First-principles data

When HgSnBi2 [I-42d] is calculated with DFT (PBEsol), the volume is 38 Å^3/atom. We ran r2SCAN+SOC on Li3AuCl4 [R3m, No. 160] and found that its volume is 21 Å^3/atom. When BeZn3S4 [R3m, No. 160] (+1.6% uniaxial strain along [1-100]) is calculated with DFT (PBEsol), the volume is 18 Å^3/atom. We ran HSE06 hybrid DFT on Pd4GeSi [P4/mmm, No. 123] and found that its volume is 16 Å^3/atom. When Cs2KRhCl6 [Fm-3m, No. 225] is calculated with r2SCAN meta-GGA, the volume is 30 Å^3/atom. We ran r2SCAN meta-GGA on Pt2Rh3Au4 [Fmm2, No. 42] and found that its volume is 16 Å^3/atom. We ran vdW-DF-cx on Ca2PdAgP2 [P-6m2, No. 187] and found that its volume is 20 Å^3/atom. When KLiZnO2 [P3m1, No. 156] is calculated with DFT (PBEsol), the volume is 12 Å^3/atom. We ran HSE06 hybrid DFT on Ta3Nb5AlGaGe2 [P1, No. 1] and found that its volume is 17 Å^3/atom. We ran PET-MAD-S 1.6 (machine-learned potential) on FrBr2 [C2/m, No. 12] and found that its volume is 44 Å^3/atom. When CaLiZrIn [F-43m, No. 216] is calculated with HSE06 hybrid DFT, the volume is 24 Å^3/atom. When LiNaNb2O6 [Pmm2, No. 25] is calculated with DFT (PBEsol), the volume is 12 Å^3/atom. When RuCu2 [P-3m1] is calculated with HISS, the volume is 12 Å^3/atom. We ran vdW-DF2 on MgZn4O5 [I-4m2] and found that its volume is 13 Å^3/atom. We ran r2SCAN0 on CdHg2ZnTe4 [P3m1] and found that its volume is 33 Å^3/atom. We ran PET-OMAD-S+D3(BJ) (machine-learned potential) on Ga5PAs4 [R3m, No. 160] and found that its volume is 21 Å^3/atom. When Ni4W [I4/m] is calculated with PET-OMat-S (machine-learned potential), the volume is 12 Å^3/atom. Measurements on it find a volume of 11.67 Å³/atom (diffraction). We ran DFT-LDA on LaYO3 [P-6m2] and found that its volume is 20 Å^3/atom. We ran DFT-LDA on AgHf2Ti [P4/mmm] and found that its volume is 18 Å^3/atom. When Sc3AlN4 [I4/mmm, No. 139] (+0.5% biaxial strain in the (001) plane) is calculated with SevenNet-l3i5 (machine-learned potential), the volume is 11 Å^3/atom. When SnPt3Ge2 [P6/mmm, No. 191] is calculated with PET-OMat-S (machine-learned potential) (remark: doubtful: it relaxed to a cell whose proportions differ from the given one's by over 8%), the volume is 19 Å^3/atom. We ran PET-OMat-S+D3(BJ) (machine-learned potential) on bismuthinite (Bi2S3) and found that its volume is 24 Å^3/atom. Experimentally, it has a volume of 25.36 Å³/atom (diffraction). We ran HSE06 hybrid DFT on Sc2RuMg2 [I4/mmm, No. 139] and found that its volume is 21 Å^3/atom. When Rb2KAu3Bi2 [R-3m] is calculated with DFT (PBEsol), the volume is 32 Å^3/atom.